{"compound": "orthorhombic Mn₄LaSi₂", "space_group": "Cmmm", "method": "DFT-r2SCAN", "shear modulus [GPa]": 65.6, "Young's modulus [GPa]": 155, "Poisson ratio": 0.18, "density [g/cm³]": 5.54, "hydrostatic bulk modulus [GPa]": 81.4, "universal anisotropy index": 0.40}
{"compound": "orthorhombic hafnium oxide (HfO₂)", "space_group": "Pbcn", "method": "DFT-r2SCAN", "shear modulus [GPa]": 82.7, "Young's modulus [GPa]": 217, "Poisson ratio": 0.31, "density [g/cm³]": 9.51, "hydrostatic bulk modulus [GPa]": 187, "universal anisotropy index": 0.65, "expt.": "HfO2 (P21/c): shear modulus = 109.2 GPa (powder, sonic resonance at room temperature), Young's modulus = 283.6 GPa (powder, sonic resonance at room temperature); HfO2 (PbCl2 type, Pnma): bulk modulus = 340 GPa; HfO2 (phase not stated): Poisson's ratio = 0.2, density = 10.2 g/cm³"}
{"compound": "monoclinic Ni₂Mg₃Ca₂", "space_group": "C2/m", "method": "DFT-r2SCAN", "shear modulus [GPa]": 22.1, "Young's modulus [GPa]": 57.2, "Poisson ratio": 0.30, "density [g/cm³]": 2.99, "hydrostatic bulk modulus [GPa]": 46.6, "universal anisotropy index": 1.2}
{"compound": "monoclinic C₁₅H₁₂BrNO", "space_group": "P2₁", "method": "r²SCAN+rVV10", "shear modulus [GPa]": 4.9, "Young's modulus [GPa]": 13.1, "Poisson ratio": 0.32, "density [g/cm³]": 1.67, "hydrostatic bulk modulus [GPa]": 12.1, "universal anisotropy index": 5.3}
{"compound": "monoclinic Pd₅As", "space_group": "C2/m", "method": "DFT-r2SCAN", "shear modulus [GPa]": 45.4, "Young's modulus [GPa]": 125, "Poisson ratio": 0.37, "density [g/cm³]": 11.1, "hydrostatic bulk modulus [GPa]": 165, "universal anisotropy index": 0.57, "expt.": "Pd5As (monoclinic): density = 11.37 g/cm³ (single crystal, calculated from X-ray cell, X-ray diffraction)"}
{"compound": "rhombohedral Bi₄Te₃", "space_group": "R-3m", "method": "r²SCAN+rVV10", "shear modulus [GPa]": 18.7, "Young's modulus [GPa]": 47.2, "Poisson ratio": 0.26, "density [g/cm³]": 8.24, "hydrostatic bulk modulus [GPa]": 30.6, "universal anisotropy index": 2.0, "expt.": "Bi4Te3 (pilsenite, R-3m): density = 8.45 g/cm³"}
{"compound": "Nb2CAs MAX phase", "space_group": "P63/mmc", "method": "DFT-r2SCAN", "shear modulus [GPa]": 130, "Young's modulus [GPa]": 325, "Poisson ratio": 0.25, "density [g/cm³]": 7.88, "hydrostatic bulk modulus [GPa]": 215, "universal anisotropy index": 0.29, "expt.": "density = 8.05 g/cm³, bulk modulus = 224 GPa (295 K, synchrotron X-ray diffraction in a diamond anvil cell to 41 GPa)"}
{"compound": "orthorhombic MoNbTi₂", "space_group": "Cmcm", "method": "DFT-r2SCAN", "shear modulus [GPa]": 33.6, "Young's modulus [GPa]": 94.0, "Poisson ratio": 0.40, "density [g/cm³]": 7.06, "hydrostatic bulk modulus [GPa]": 154, "universal anisotropy index": 5.0}
{"compound": "Er3Cu4Sn4", "space_group": "C2/m", "method": "DFT-r2SCAN", "shear modulus [GPa]": 52.9, "Young's modulus [GPa]": 133, "Poisson ratio": 0.26, "density [g/cm³]": 9.25, "hydrostatic bulk modulus [GPa]": 92.8, "universal anisotropy index": 0.17}
{"compound": "tetragonal Fe₂BaAsP", "space_group": "I4mm", "method": "DFT-r2SCAN", "shear modulus [GPa]": 40.8, "Young's modulus [GPa]": 100, "Poisson ratio": 0.23, "density [g/cm³]": 5.77, "hydrostatic bulk modulus [GPa]": 62.2, "universal anisotropy index": 0.23}
{"compound": "Sr5V3O12Cl", "space_group": "P63/m", "method": "DFT-r2SCAN", "shear modulus [GPa]": 32.4, "Young's modulus [GPa]": 82.9, "Poisson ratio": 0.28, "density [g/cm³]": 4.12, "hydrostatic bulk modulus [GPa]": 57.3, "universal anisotropy index": 0.36}
{"compound": "orthorhombic ZnTiZrN", "space_group": "Cmcm", "method": "DFT-r2SCAN", "shear modulus [GPa]": 107, "Young's modulus [GPa]": 262, "Poisson ratio": 0.23, "density [g/cm³]": 6.51, "hydrostatic bulk modulus [GPa]": 160, "universal anisotropy index": 0.14}
{"compound": "rhombohedral BiIn₂Au₄Ba", "space_group": "R-3m", "method": "DFT-r2SCAN", "shear modulus [GPa]": 16.2, "Young's modulus [GPa]": 44.7, "Poisson ratio": 0.38, "density [g/cm³]": 11.1, "hydrostatic bulk modulus [GPa]": 59.6, "universal anisotropy index": 3.5}
{"compound": "orthorhombic Co₆Mn₅As", "space_group": "Immm", "method": "DFT-r2SCAN", "shear modulus [GPa]": 115, "Young's modulus [GPa]": 290, "Poisson ratio": 0.26, "density [g/cm³]": 8.41, "hydrostatic bulk modulus [GPa]": 205, "universal anisotropy index": 0.38}
{"compound": "orthorhombic Mo₃NbTa₄", "space_group": "Pmmm", "method": "DFT-r2SCAN", "shear modulus [GPa]": 56.5, "Young's modulus [GPa]": 156, "Poisson ratio": 0.38, "density [g/cm³]": 13.5, "hydrostatic bulk modulus [GPa]": 224, "universal anisotropy index": 0.57}
{"compound": "trigonal Al₂Au₂AgMg", "space_group": "P-3m1", "method": "DFT-r2SCAN", "shear modulus [GPa]": 37.3, "Young's modulus [GPa]": 100, "Poisson ratio": 0.34, "density [g/cm³]": 9.55, "hydrostatic bulk modulus [GPa]": 101, "universal anisotropy index": 0.72}